Crystal & Symmetry & Method & Remark & Result & observed \\
\hline
rhombohedral potassium tetrafluoroferrate(III) & R3m & DFT (r2SCAN) & - & largest local moment 3.96 μ_B; volume magnetization μ$_{0M}$ 0.23 T; ferromagnetic stabilization energy relative to the lowest competing magnetic order -100 meV per magnetic atom & - \\
orthorhombic FeSmC$_{2}$ & Amm2 & DFT (r2SCAN) & 4f moments left out & largest local moment 1.89 μ_B; volume magnetization μ$_{0M}$ 0.00 T; magnitude of the spin polarisation of the Fermi-level density of states 0.0 %; ferromagnetic stabilization energy relative to the lowest competing magnetic order -78 meV per magnetic atom & - \\
orthorhombic copper dichloride & Pnnm & r2SCAN+D4 & - & largest local moment 0.56 μ_B; volume magnetization μ$_{0M}$ 0.00 T; ferromagnetic stabilization energy relative to the lowest competing magnetic order -1 meV per magnetic atom & CuCl2 (C2/m): ordered moment = 0.5 μB (for Cu, at 2 K, by neutron diffraction, on a powder) \\
tetragonal AuMn & P4/nmm & DFT (r2SCAN) & - & largest local moment 4.08 μ_B; volume magnetization μ$_{0M}$ 0.00 T; magnitude of the spin polarisation of the Fermi-level density of states 0.0 %; ferromagnetic stabilization energy relative to the lowest competing magnetic order -179 meV per magnetic atom & AuMn (distorted CsCl type, P4/mmm): ordered moment = 3.5 μB (for Mn) \\